DFT results

## C14H14N4O6 (P-1), +1.2% uniaxial strain along [010]
PET-OMat-S+D3(BJ) (machine-learned potential) results
atomic volume: 9 A^3/atom
measured: unstrained C14H14N4O6 (P-1): volume 9.08 Å³/atom (100 K, diffraction)

## Sc$_{2}$HfNiCu$_{2}$Al$_{3}$ (Amm2)
DFT-PBEsol results
atomic volume: 16 A^3/atom

## RbPbBi (P6$_{3}$mc), +1% biaxial strain in the (11-20) plane
PET-OMAD-S (machine-learned potential) results
atomic volume: 42 A^3/atom

## PbHg$_{3}$SSe$_{3}$ (P3m1)
hybrid DFT (HSE06) results
atomic volume: 31 A^3/atom

## YGe$_{2}$ (C2/m)
DFT (r2SCAN) results
atomic volume: 22 A^3/atom

## ZnHg$_{4}$Se$_{2}$Te$_{3}$ (I$\bar{4}$m2)
SevenNet-l3i5 (machine-learned potential) results
atomic volume: 33 A^3/atom

## CsRbK2Ca4Sb4 (I4mm)
hybrid DFT (HSE06) results
atomic volume: 41 A^3/atom

## TiRuAl$_{5}$ (P4/mmm), -2% biaxial strain in the (001) plane
PET-OMAD-S (machine-learned potential) results
atomic volume: 16 A^3/atom

## In$_{6}$NSb$_{2}$PAs$_{2}$ (Cm), +2.4% biaxial strain in the (001) plane
DFT-PBEsol results
atomic volume: 28 A^3/atom

## Fe2Co3Cu3 (P-4m2), +1% uniaxial strain along [110]
PET-OMat-S (machine-learned potential) results
atomic volume: 11 A^3/atom

## Cd5Ir6Al (Immm)
PET-OMat-S (machine-learned potential) results
atomic volume: 17 A^3/atom

## Ba4Zr3O10 (I4/mmm), at 8 GPa
SevenNet-l3i5+D3(BJ) (machine-learned potential) results
atomic volume: 15 A^3/atom

## Cd$_{3}$S$_{2}$Te (Cc)
DFT-PBEsol results
remark: doubtful: it relaxed to a cell whose proportions differ from the given one's by over 8%
atomic volume: 28 A^3/atom

## C14H8CuP6O2 (P-1), at 3 GPa
r2SCAN+D3(BJ) results
atomic volume: 11 A^3/atom

## SrNiPdSi (P6$_{3}$mc)
DFT (r2SCAN) results
atomic volume: 20 A^3/atom

## CuMo$_{8}$ (I4/mmm), +0.5% uniaxial strain along [110]
DFT-PBEsol results
atomic volume: 15 A^3/atom

## MgFe$_{6}$As$_{4}$ (P$\bar{6}$m2)
PET-OMat-S (machine-learned potential) results
atomic volume: 13 A^3/atom

## Ni$_{3}$Pt$_{4}$Cu (P4/mmm), +3% uniaxial strain along [001]
DFT (r2SCAN) results
remark: doubtful
atomic volume: 13 A^3/atom

## Sc3Ir2Hg3 (P-62m)
vdW-DF-cx results
atomic volume: 19 A^3/atom

## YScZnIn (F-43m)
DFT-PBEsol results
atomic volume: 22 A^3/atom

## NbMoCr$_{2}$N$_{2}$ (P4mm), -1% biaxial strain in the (001) plane
DFT-PBEsol results
atomic volume: 10 A^3/atom

## Zr$_{4}$Ta$_{2}$SiC$_{4}$ (C2/m), at 8 GPa
DFT (r2SCAN) results
atomic volume: 14 A^3/atom

## Co$_{2}$MnNi$_{6}$ (C2/m)
MACE-MPA-0 (machine-learned potential) results
atomic volume: 11 A^3/atom

## Zr3PtPdNiCd3 (P-62m)
DFT (r2SCAN) results
atomic volume: 19 A^3/atom